Computed values

crystal	symmetry	case	functional	result	expt.
Y3Pt2AuZn3	P31m	-	DFT-PBEsol	DOS near E_F (about ±0.4 eV) 0.638 states/eV per atom	-
(010) VNiGe surface	P21/m, #11	6.1 Å slab	DFT-r2SCAN	surface energy per unit area 2.13 J m⁻²	-
GaS	C2/m	-	BEEF-vdW	volume per atom 23.7 A^3/atom	GaS (P63/mmc): volume = 21.57 Å³/atom (diffraction)
ScAgZn2	F-43m, #216	-	DFT (LDA)	DOS near E_F (about ±0.2 eV) 0.430 states/eV per atom; average v_F 5.788 10⁵ m/s	-